{"formula": "MgSnCSe", "sg": "#5", "xc": "r2SCAN", "V/N [A^3/atom]": 21}
{"formula": "Sn8Ge7Si", "sg": "#156", "xc": "r2SCAN", "V/N [A^3/atom]": 29}
{"formula": "C40 titanium disilicide", "case": "under 4.5 GPa pressure", "xc": "WC", "V/N [A^3/atom]": 14, "observed": "TiSi2 (Fddd) at ambient pressure: volume = 14.14 Å³/atom (diffraction)"}
{"formula": "Nb4Al2BC", "sg": "#149", "xc": "r2SCAN", "V/N [A^3/atom]": 15}
{"formula": "NaLi2Rh3S6", "sg": "#148", "xc": "HSE06", "V/N [A^3/atom]": 16}
{"formula": "Ir3Ni2", "sg": "#166", "xc": "PET-OMat-S (machine-learned potential)", "V/N [A^3/atom]": 13}
{"formula": "VMnFeGa", "sg": "#216", "case": "+2.4% uniaxial strain parallel to [111]", "xc": "r2SCAN", "remark": "doubtful", "V/N [A^3/atom]": 14}
{"formula": "PdZn", "sg": "#59", "xc": "vdW-DF-cx", "V/N [A^3/atom]": 14, "observed": "PdZn (P4/mmm): volume = 14.06 Å³/atom (diffraction)"}